Calculations on the (001) facet of As2CoNi (space group Pnnm) (7.2 Å film) with DFT-PBE yield an average distance from each atom to its closest neighbor of 2.327 Å, a vertical distance between the film's topmost and bottommost nuclei of 5.765 Å and a minimum atomic pair distance r_min of 2.262 Å.
With DFT (LDA), we obtain for AsMn2O8P (space group Amm2) a DOS within ~0.4 eV of EF of 0.157 states/eV per atom and a highest spin magnetic moment among all atomic sites of 3.874 Bohr magnetons.
Calculations on zincblende aluminum phosphide (space group F-43m) with HSE06@PBE yield a calculated direct band gap of 3.972 eV. In the lab, it shows a smallest direct gap of 3.6 eV (cubic, 4.2 K, at Γ point).
With DFT-PBEsol, we obtain for the (110) surface of ScTaRu2 (space group Fm-3m) (6.7 Å film) a specific surface energy of 2.6 J/m².
Calculations on a neutral missing P atom (next to 2 Al and 2 Ga) in ordered Ga0.8Al0.2P (space group Imm2) (30-atom cell) with hybrid DFT (HSE06) yield a calculated largest energy gap near the Fermi level of 1.045 eV and a calculated energy gap between occupied and unoccupied states of 0.000 eV.
Calculations on AlIn2N6Sc3 (space group Cm) with DFT-PBEsol yield a lattice parameter a of 10.43 Å, a unit-cell edge length b of 3.174 Å and a unit cell dimension c of 9.014 Å.
With PET-OMat-S (machine-learned potential), we obtain for ordered CsAg2Cl2I0.5Br0.5 (space group Pm) a volume per atom of 36 Å³ per atom.
With DFT (r2SCAN), we obtain for ordered Mg0.4Zn0.6S (space group R3m) a calculated largest energy gap near the Fermi level of 2.934 eV and a calculated energy gap between occupied and unoccupied states of 2.934 eV.
With DFT-PBE, we obtain for the (001) surface of RuCoAl2 (space group P21) (9.3 Å film) a DOS within ~0.2 eV of EF of 1.079 states/eV per atom.
Calculations on the neutral W self-interstitial in NbS4W (space group P-6m2) (24-atom cell, from the pure elements) with PET-MAD-S 1.6 (machine-learned potential) (remark: doubtful: it includes the strain energy of another functional's geometry) yield a ΔEf of -0.1 eV.
Calculations on the (11-20) surface of In2GaP2Sb (space group P3m1) (4.3 Å film) with hybrid DFT (HSE06) yield an ionization potential (IP) of 5.7 eV.
With PW91, we obtain for a Sn substitutional on Al (site 2 of 6) in ordered AlP0.5As0.5 (space group Cm) (1 in 18) a calculated largest energy gap near the Fermi level of 1.438 eV and a calculated energy gap between occupied and unoccupied states of 0.000 eV.
Calculations on the (110) facet of Pb6S3SeTe2 (space group P2/m) (11.5 Å film) with DFT (r2SCAN) yield an ionization potential (IP) of 4.8 eV.
Calculations on an Au substitutional on Cd (site 2 of 2) in ordered Cd0.5Mg0.25Zn0.25Te (space group I-4) (1 in 8) with rev-vdW-DF2 yield a calculated largest energy gap near the Fermi level of 0.771 eV and a calculated energy gap between occupied and unoccupied states of 0.000 eV.
Calculations on the (110) facet of Ag2Sr (space group Imma) (10.3 Å film) with DFT-PBE yield an average distance from each atom to its closest neighbor of 2.965 Å, a vertical distance between the film's topmost and bottommost nuclei of 9.495 Å and a minimum atomic pair distance r_min of 2.795 Å.
With DFT-PBEsol, we obtain for the (001) surface of Fe2Mn (space group I4/mmm) (15.9 Å film) (remark: doubtful) an E_vac − EF of 4.8 eV.
Calculations on CoNi2PdSi8 (space group Pmm2) with DFT-PBEsol yield a volume per atom of 13 Å³ per atom.
With DFT-PBEsol, we obtain for neutral antisite P on the As sublattice (site 2 of 3) in ordered In0.4Al0.6P0.4As0.6 (space group R3m) (30-atom cell) a calculated largest energy gap near the Fermi level of 0.881 eV and a calculated energy gap between occupied and unoccupied states of 0.881 eV.
With SevenNet-l3i5 (machine-learned potential), we obtain for O8SiSn2Ti (space group Immm) a heat of formation of -2.1 eV atom⁻¹.
With PBE+D3(BJ), we obtain for the (110) facet of CsCl-type AuMg (18.4 Å film) a DOS within ~0.2 eV of EF of 0.324 states/eV per atom.
With DFT (r2SCAN), we obtain for LaLuO6Y2 (space group Cm) a mean interatomic distance between lanthanum and its 7 nearest neighbouring atoms of 2.488 Å and a mean interatomic distance between lutetium and its 7 nearest neighbouring atoms of 2.350 Å.
Calculations on the (11-20) facet of ClHPb (space group P63/mmc) (5.9 Å film) with DFT (r2SCAN) yield an ionization potential (IP) of 4.3 eV.
Calculations on Pt5Ru3 (space group C2/m) with optB88-vdW yield a DOS within ~0.4 eV of EF of 1.102 states/eV per atom.
With DFT-PBEsol, we obtain for a neutral missing O atom (site 1 of 3) in silica (space group I-4m2) (30-atom cell, O-rich) a ΔEf of 5.7 eV.
With PBE+D3(BJ), we obtain for a P substitutional on Te (site 1 of 4) in STeW (space group P3m1) (1 in 12) (remark: doubtful) a DOS within ~0.4 eV of EF of 0.184 states/eV per atom.
With revTPSS, we obtain for the (10-10) facet of aluminum nitride (16.2 Å film) a conduction band minimum below the vacuum level of 2.7 eV. Measurements on AlN (P63mc) find an electron affinity of 1.9 eV.
Calculations on dititanium nitride (space group R-3m) with DFT-PBEsol yield a volume per atom of 12 Å³ per atom. Measurements on Ti2N (I41/amd) find a volume of 12.58 Å³/atom (diffraction).
Calculations on an Au substitutional on Ni in HfNi2Si2 (space group I4/mmm) (1 in 10) with DFT-PBE yield a DOS within ~0.4 eV of EF of 0.485 states/eV per atom.
With DFT (LDA), we obtain for the (100) facet of rutile (titanium dioxide) (9.3 Å film) a conduction band minimum below the vacuum level of 5.7 eV. When TiO2 (rutile, P42/mnm) is measured, the electron affinity is 4 eV (single crystal, derived from Au barrier height, assuming effective mass 9 m0, Au Schottky barrier).
Calculations on a (111) film of NiAs2 (about 10 Å thick, with Bi for the outermost As) with WC yield an E_vac − EF of 4.0 eV.
Calculations on neutral antisite S on the Pd sublattice in palladium thiophosphate (space group P-3m1) (26-atom cell) with HSE06@PBE yield a calculated largest energy gap near the Fermi level of 2.487 eV and a calculated energy gap between occupied and unoccupied states of 2.487 eV. Measurements on undoped Pd3P2S8 (P-3m1) find a band gap of 2.12 eV.
Calculations on the (110) facet of copper monotelluride (space group Fm-3m) (5.7 Å film) with DFT (r2SCAN) (remark: doubtful: it includes the strain energy of another functional's geometry) yield a specific surface energy of 0.6 J/m².